Calculated properties

compound  symmetry  measured  functional  remark  formation energy [eV/atom]
orthorhombic Au2ScTi  Pmma  -  HSE06 hybrid DFT  doubtful: the cell isn't fully relaxed  -0.61
AgCu2Ga  P-6m2  -  RPA@r2SCAN  -  0.01
orthorhombic GeSi2Ta2V  Cmmm  -  RPA@r2SCAN  -  -0.15
Zr2Ga  I4/mcm  formation enthalpy -160 kJ/mol, or -0.553 eV per atom (give or take 0.022, by direct synthesis calorimetry)  DFT-LDA  -  -0.53
tetragonal Ag2CuW  P4/mmm  -  DFT-LDA  -  0.40
Sc3AlO6  R-3  -  MACE-MPA-0 (machine-learned potential)  -  -3.57
trigonal Ag2S2Sr  P-3m1  -  DFT (PBEsol)  -  -0.92
rhombohedral Cl6Cu2Ge  R-3  -  PET-OMat-S+D3(BJ) (machine-learned potential)  -  -0.85
hexagonal HfN6Ta2V3  P-6m2  -  PET-OMat-S (machine-learned potential)  -  -1.15
RuCu3Al4  P4/mmm  -  HSE06 hybrid DFT  -  -0.42
tetragonal LiRh2Ti  P4/mmm  -  DFT-LDA  -  -0.64
BaAs  P-62m  -  optB86b-vdW  doubtful: it includes the strain energy of another functional's geometry  -1.11
cubic Ba2O6RhTa  Fm-3m  -  rSCAN  doubtful: it includes the strain energy of another functional's geometry  -2.69
rhombohedral Co3IrSb4Se3Te  R3  -  r2SCAN meta-GGA  -  -0.30
monoclinic FSSr  C2/m  -  HSE06 hybrid DFT  -  -2.79
trigonal AgAuF6  P312  -  HSE06 hybrid DFT  doubtful: it includes the strain energy of another functional's geometry  -0.99
CdY4Zn2Al  R-3m  -  PET-OMAD-S (machine-learned potential)  -  -0.38
orthorhombic Ru3SiSn2  Cmmm  -  optB88-vdW  doubtful: it includes the strain energy of another functional's geometry  -0.07
IrRhHgGa  F-43m  -  MS2  doubtful: it includes the strain energy of another functional's geometry  -0.08
rhombohedral MoTa2W4  R-3m  -  r2SCAN meta-GGA  -  -0.13
HfPd5  Cmmm  -  DFT-LDA  -  -0.66
rhombohedral Na4Sb2Zn  R-3m  -  DFT (PBEsol)  -  -0.31
InGa3Al2Sb6  Pmm2  -  r2SCAN meta-GGA  -  -0.23
YRu2GeSi  I4mm  -  r2SCAN+SOC  -  -0.85
rhombohedral AgCl6CuInTl  R3  -  DFT (PBEsol)  -  -0.83
cubic CrNi3S4  P-43m  -  r2SCAN meta-GGA  -  -0.59
orthorhombic OS2Sc2  Cmc21  -  r2SCAN+D3(BJ)  -  -2.76
tetragonal AlH5Na2  P4/mmm  -  vdW-DF3-opt1  -  -0.21
TiFe4Au  F-43m  -  r2SCAN meta-GGA  doubtful  -0.11
CuPtSn8  C222  -  r2SCAN meta-GGA  -  -0.04
orthorhombic Al5N2P3  Imm2  -  HSE06 hybrid DFT  doubtful: it includes the strain energy of another functional's geometry  -0.84
trigonal B2GaN2P  P3m1  -  rVV10  -  -0.12